DFT results

Task: estimate the LAK result for ordered TiGe<sub>0.5</sub>Si<sub>1.5</sub> (space group C222, no. 21).
Answer: volume 14.6 Å³ per atom

Task: estimate the PET-OMat-S+D3(BJ) (machine-learned potential) result for TaNbO5 (space group I4mm).
Answer: volume 19.3 Å³ per atom

Q: What does DFT (PBEsol) give for ZrNiGeSi (space group Pmn2<sub>1</sub>, no. 31)?
A: The volume is 14.9 Å³ per atom.

Q: What does DFT (PBE) give for Sc<sub>4</sub>Ga<sub>3</sub>BN<sub>8</sub> (space group Pm, no. 6)?
A: The volume is 12.4 Å³ per atom.

Task: estimate the MACE-MPA-0 (machine-learned potential) result for TaN (space group P-62m, no. 189).
Answer: volume 11.2 Å³ per atom
In the lab, it shows a volume of 11.34 Å³/atom (diffraction).

Q: What does PET-OMat-S (machine-learned potential) give for Al5AsSb4 (space group R3m)?
A: The volume is 28.9 Å³ per atom.

Q: What does DFT (r2SCAN) give for SrZn<sub>2</sub>Sb<sub>2</sub> (space group P-3m1, no. 164) (+3% [11-20] uniaxial strain)?
A: The volume is 27.7 Å³ per atom.
In experiments on unstrained SrZn2Sb2 (P-3m1), the volume is 27.06 Å³/atom (diffraction).

Q: What does PET-MAD-S 1.6 (machine-learned potential) give for Na2CuLaCl6 (space group Fm-3m) (at 2 GPa)?
A: The volume is 27.0 Å³ per atom.